First-principles data

Li$_2$AgSbS$_4$ in I$\bar{4}$, No. 82
functional: DFT-r2SCAN
mean atomic volume: 22.7 Å3/atom

CoNi$_5$ in P4/mmm, No. 123
functional: DFT-r2SCAN
mean atomic volume: 10.5 Å3/atom

GeOF2 in C2/m
functional: r²SCAN+rVV10
mean atomic volume: 12.9 Å3/atom

BaZrI$_6$ in C2/m, No. 12
functional: r²SCAN+rVV10
mean atomic volume: 44.5 Å3/atom

tungsten tetrachloride in P$\bar{1}$, No. 2
functional: r²SCAN+U+rVV10
mean atomic volume: 24.6 Å3/atom

MgAl2O4 in R3m
functional: DFT-r2SCAN
mean atomic volume: 9.4 Å3/atom
experiment: MgAl2O4 (Fd-3m): volume = 9.42 Å³/atom (diffraction)

La$_6$Mg$_{23}$P in Fm$\bar{3}$m, No. 225
functional: DFT-r2SCAN
mean atomic volume: 26.1 Å3/atom
experiment: volume = 26.12 Å³/atom (298 K, diffraction)

CsLaO$_2$ in R$\bar{3}$m, No. 166
functional: DFT-r2SCAN
mean atomic volume: 21.2 Å3/atom

AgScSnS$_3$ in Cmcm, No. 63
functional: DFT-r2SCAN
mean atomic volume: 22.5 Å3/atom

Mg$_2$Ni$_3$In in P6$_3$/mmc, No. 194
functional: DFT-r2SCAN
mean atomic volume: 14.9 Å3/atom

BaSr$_5$Bi$_4$ in C2/m, No. 12
functional: r²SCAN+rVV10
mean atomic volume: 41.3 Å3/atom

Hf$_4$MoAl$_3$ in P4/mmm, No. 123
functional: DFT-r2SCAN
mean atomic volume: 18.5 Å3/atom

K$_2$GeTe$_5$ in I4/mcm, No. 140
functional: r²SCAN+rVV10
mean atomic volume: 33.4 Å3/atom

Cs$_3$KAg$_2$As$_2$ in Pm, No. 6
functional: r²SCAN+rVV10
mean atomic volume: 34.2 Å3/atom

RbPaGeO$_5$ in C2/c, No. 15
functional: DFT-r2SCAN
mean atomic volume: 16.9 Å3/atom

C$_{21}$H$_{28}$Cl$_6$O$_3$ in P1, No. 1
functional: r²SCAN+rVV10
mean atomic volume: 9.8 Å3/atom

SrCa$_2$Cu in P4/mmm, No. 123
functional: DFT-r2SCAN
mean atomic volume: 34.3 Å3/atom

BaMg$_5$Zn$_2$ in Immm, No. 71
functional: DFT-r2SCAN
mean atomic volume: 25.0 Å3/atom

Ba2LaInSe4 in P2/m
functional: r²SCAN+rVV10
mean atomic volume: 33.1 Å3/atom

NaNi2CoF8 in Cmmm
functional: r²SCAN+U
mean atomic volume: 11.6 Å3/atom

RaYCuSe$_3$ in Cmcm, No. 63
functional: r²SCAN+rVV10
mean atomic volume: 26.4 Å3/atom

Li2PbTa2O7 in I4/mmm
functional: DFT-r2SCAN
mean atomic volume: 11.9 Å3/atom

Pd$_7$Au$_3$Zn$_2$ in Fmmm, No. 69
functional: DFT-r2SCAN
mean atomic volume: 15.3 Å3/atom

SrCu$_2$ in I4$_1$/amd, No. 141
functional: DFT-r2SCAN
mean atomic volume: 22.0 Å3/atom